Calculated properties

Calculations on alpha-NaS (space group P-62m) (-3% uniaxial strain along [1-100], other dimensions held) with DFT-PBE yield a reciprocal of the direction-averaged inverse hole effective mass of 1.038 m_0, an energy relative to the unstrained structure of 3.913 meV/atom and an axial stress under uniaxial loading (tensile positive) of -1.603 GPa. With DFT-PBEsol, we obtain for tin dioxide (SnO2) (space group P42/mnm) (on the lattice of VO2) a mean nearest-neighbour (NN) spacing of 1.903 Å and a mean bond length between the Sn site and its 6 nearest neighbours of 1.913 Å. With PET-OMat-S (machine-learned potential), we obtain for tungsten trioxide (WO3) (space group Pm-3m) (+2% biaxial strain in the (001) plane) an energy relative to the unstrained structure of 21.17 meV/atom and an average in-plane normal stress (+ tensile, − compressive) of 11.19 GPa. Calculations on CuAu-ordered Ga2PAs (space group P-4m2) (+1% biaxial strain in the (100) plane) with GFN1-xTB (tight binding) yield a volume of 23.5 Å^3/atom. With MACE-MPA-0+D3(BJ) (machine-learned potential), we obtain for SrPbBr4 (space group P4/nmm) a volume of 33.0 Å^3/atom. With DFT-PBEsol, we obtain for FeCoGe2 (space group P21) (on the lattice of FeCoSi2) a mean nearest-neighbour (NN) spacing of 2.289 Å and a mean bond length between the Ge site and its 13 nearest neighbours of 2.532 Å. Calculations on a sheet of SnSeTe (+1.2% biaxial strain in its plane) with DFT-PBEsol yield a mean nearest-neighbour (NN) spacing of 2.808 Å, a thickness t measured between outermost atomic centres of 3.354 Å, a minimum first-shell distance around Sn of 2.753 Å and a longest Sn–X distance (X = first-shell neighbor) of 2.916 Å. With rigid-ion Morse (force field), we obtain for ScAlO3 (space group R32) (+1.5% uniaxial strain along [0001], other dimensions held) an energy relative to the unstrained structure of 2.614 meV/atom and an axial stress under uniaxial loading (tensile positive) of 5.501 GPa. With SevenNet-0 (machine-learned potential), we obtain for Li2Cu2TeO6 (space group C2/m) a volume of 11.4 Å^3/atom. With GW (G0W0@PBE), we obtain for InAlP2 (space group P-4m2) a theoretical Eg (direct) of 2.280 eV. As measured, In0.5Al0.5P (zincblende random alloy, F-43m) has a smallest direct gap of 2.6 eV (film, low-temperature optical absorption). Calculations on tungsten mononitride (WN) (space group P63mc) (+2.4% biaxial strain in the (10-10) plane, other dimensions held) with PET-OMat-S (machine-learned potential) yield an energy relative to the unstrained structure of 30.52 meV/atom and an average in-plane normal stress (+ tensile, − compressive) of 16.28 GPa. With PBE0@PBE, we obtain for Li5PO (space group F-43m) a theoretical E_gap of 2.06 eV. Calculations on Co2Pd4Ge2Si (space group Pm) with PET-OMat-S (machine-learned potential) yield a GH of 42.73 GPa and an isotropic Young's modulus in the Voigt–Reuss–Hill (VRH) scheme of 117.1 GPa. With PBEsol+D3(BJ), we obtain for SrCd2Ge2 (space group I4/mmm) a theoretical E_gap of 0.00 eV. Calculations on LiBS2 (space group P3m1) with DFT (LDA) yield a static relative permittivity of 11.7. With DFT-PBE, we obtain for Ta3SnS6 (space group P63/mcm) (-1% biaxial strain in the (0001) plane) an a of 5.748 Å, a lattice parameter c of 14.78 Å, a theoretical density of 6.706 g/cc, a mean nearest-neighbour (NN) spacing of 2.515 Å, a minimum first-shell distance around Ta of 2.474 Å and a longest Ta–X distance (X = first-shell neighbor) of 2.490 Å.